According to HSE06+D3, CdBiO2F (P21/m) has a calculated band gap of 3.89 eV. At the HSE06 level, ilmenite-type MgGeO3 (ε = -1.5% along [1-100], all other strain components zero) shows a calculated smallest direct gap of 6.309 eV, an energy relative to the unstrained cell of 2.937 meV/atom and a uniaxial stress, positive in tension of -6.055 GPa. In the lab, unstrained MgGeO3 (Pbca) shows an optical gap of 5.68 eV (polycrystal, 295 K, diffuse reflectance). At the LDA level, ordered Ge1.5Si1.5N4 (R3) (-1.5% strain applied along the [0001] axis) shows a calculated smallest direct gap of 3.281 eV. According to EAM (force field), Ni7Al (I4/mmm) has a bulk modulus of 148 GPa.